Simulation summary

MnRuNiAl (110) surface (space group F-43m, cubic), film thickness 6.2 Å
functional: r2SCAN
DOS near E$_F$ (about ±0.2 eV): 0.565 states/eV per atom
spin polarisation of the electronic states near the Fermi level: 20.72 %
highest spin moment of any atom: 3.996 Bohr magnetons

stannite-type Cu2ZnSnSe4, Re substituting for Sn, 1 in 5
functional: PBEsol
remark: doubtful: the moment doesn't fit the electron count, so bands are partly filled on this k-mesh
total magnetization of the cell: 1.242 Bohr magnetons
highest spin moment of any atom: 0.588 Bohr magnetons

MgRh2In (space group Cmcm)
functional: SevenNet-0 (machine-learned potential)
volume: 16.2 Å^3/atom

Cd$_3$Hg$_5$Se$_8$ (space group Pm, monoclinic), point defect Zn$_{\mathrm{Cd}}$ (site 1 of 3), site fraction 1/6
functional: PET-MAD-S 1.6 (machine-learned potential)
substitution energy E$_{sub}$: -0.09 eV

ZrAuGa$_2$ (space group P4/mmm, tetragonal), point defect Zr$_{\mathrm{Au}}^{×}$, 32-atom supercell
functional: MS0
DOS near E$_F$ (about ±0.4 eV): 0.368 states/eV per atom

RbNa2Bi (space group Pmmn)
functional: PBEsol
computed E$_g$: 0.00 eV

Y$_6$BSe$_3$S$_2$ (010) surface (space group C2/m, monoclinic), film thickness 17.6 Å
functional: PBEsol
work function φ: 2.70 eV

Y$_2$Pt$_4$InGe$_3$ (space group C222, orthorhombic), point defect Sn$_{\mathrm{Ge}}$ (8-fold site), site fraction 1/9
functional: r2SCAN
substitution energy E$_{sub}$: -0.17 eV

NbW3S7Te (space group P3m1), P substituting for S (site 4 of 7), 1 in 21
functional: HSE06+D3(BJ)
DOS near E$_F$ (about ±0.4 eV): 0.283 states/eV per atom

MgPtSi (space group Pnma), Al substituting for Si, 1 in 16
functional: HSE06
DOS near E$_F$ (about ±0.4 eV): 0.226 states/eV per atom

V$_4$Al$_5$ (001) surface (space group I4/mmm, tetragonal), film thickness 3.5 Å
functional: r2SCAN
work function φ: 4.29 eV

ScNi$_2$Al$_3$ (space group P6$_3$/mmc, hexagonal)
functional: r2SCAN
DOS near E$_F$ (about ±0.4 eV): 0.383 states/eV per atom

TaAuAg, (110)-oriented film, t ≈ 8 Å, outermost Ag atoms replaced with Cd
functional: MS-PBEl
DOS near E$_F$ (about ±0.2 eV): 0.458 states/eV per atom

Ba$_2$PtCuZn$_6$ (space group R-3m, rhombohedral)
functional: r2SCAN
computed E$_g$: 0.00 eV

Sr$_4$O$_3$F$_2$ (010) surface (space group C2/m, monoclinic), film thickness 5.4 Å
functional: HSE06
IP: 3.89 eV

In$_2$Ga$_4$Te$_5$Se, two-dimensional (2D) nanosheet
functional: HSEsol
remark: doubtful
EA: 3.49 eV

GeSbTe$_3$ (space group R3m, rhombohedral), two-dimensional (2D) nanosheet, 2L
functional: r2SCAN
remark: doubtful
work function φ: 4.94 eV

Ge$_3$SSe$_5$ (space group P31m, trigonal)
functional: PET-MAD-S 1.6+D3(BJ) (machine-learned potential)
volume: 22.2 Å^3/atom

Sr$_2$Pt$_3$GaSi$_4$ (space group P-4m2, tetragonal)
functional: r2SCAN
a-axis length: 4.265 angstrom
c: 10.17 angstrom

Pd$_7$Ag$_5$ (space group Pmm2, orthorhombic), point defect Pt$_{\mathrm{Pd}}$ (site 1 of 5), site fraction 1/21
functional: LDA
DOS near E$_F$ (about ±0.4 eV): 0.868 states/eV per atom

SrScCuTe$_3$ (space group Cmcm, orthorhombic)
functional: WC
computed direct gap E$_g$,dir: 0.513 eV

Cs$_2$HfCl$_4$Br$_2$ (110) surface (space group C2/m, monoclinic), film thickness 12.7 Å
functional: HSE06
EA: 1.76 eV

Cu$_2$HgI$_4$ (space group P-42m, tetragonal), point defect In$_{\mathrm{Hg}}$, site fraction 1/4
functional: DD-RSH-CAM
remark: doubtful: the run may have ended in a false, metastable or unconverged electronic or spin state
computed largest energy gap near the Fermi level: 1.046 eV
computed energy gap between occupied and unoccupied states: 0.000 eV
total magnetization of the cell: 0.500 Bohr magnetons
highest spin moment of any atom: 0.165 Bohr magnetons
measured: Cu2HgI4 (I-42m): band gap 1.96 eV (film, optical measurement)

HfNb$_3$O$_6$ (space group R-3, rhombohedral), point defect As$_{\mathrm{O}}$ (3-fold site), site fraction 1/24
functional: r2SCAN+D3(BJ)
total magnetization of the cell: 1 Bohr magnetons
highest spin moment of any atom: 0.208 Bohr magnetons

Cu$_2$CdSiS$_4$ (space group Pmn2$_1$, orthorhombic), point defect Bi$_{\mathrm{Cd}}$, site fraction 1/4
functional: DD-r2SCANH
computed largest energy gap near the Fermi level: 1.583 eV
computed energy gap between occupied and unoccupied states: 1.583 eV
total magnetization of the cell: 1 Bohr magnetons
highest spin moment of any atom: 0.334 Bohr magnetons
measured: undoped Cu2CdSiS4 (Pmn21): band gap 2.52 eV (powder, UV/Vis/NIR diffuse reflectance)

Cu3TaS3Te (space group R3m), neutral O interstitial, 32-atom cell, from the pure elements
functional: SevenNet-l3i5 (machine-learned potential)
energy of formation: -1.08 eV

tetragonal YC$_2$
functional: r2SCAN+rVV10
E$_f$: -0.44 eV/atom
measured: formation enthalpy -27 kcal/mol (298 K)

Sc$_2$IrAg (110) surface (space group Fm-3m, cubic), film thickness 6.9 Å
functional: HSE12s+SOC
remark: doubtful: it includes the strain energy of another functional's geometry
surface energy per unit area: 1.45 J m⁻²

Rb2MnSe2 (space group Ibam), K substituting for Rb, 1 in 12
functional: BEEF-vdW
remark: not the ground state; doubtful: it includes the strain energy of another functional's geometry
substitution energy E$_{sub}$: 0.02 eV

MgHgI$_2$, (11-20)-oriented film, film thickness ~8 Å, plane indexed on the ordered lattice
functional: r2SCAN+D3(BJ)
IP: 5.43 eV

TaRh$_3$, (0001)-oriented film, t ≈ 11 Å, outermost Rh atoms replaced with Cu
functional: PBEsol
average nearest-neighbour interatomic distance: 2.580 angstrom
thickness between the outermost atoms: 8.721 angstrom
distance from a substituent to the closest unsubstituted atom of the slab: 2.624 angstrom

Y$_2$RuCo, (110)-oriented film, t ≈ 7 Å, outermost Co atoms replaced with Fe
functional: HSE06
remark: doubtful
work function φ: 3.59 eV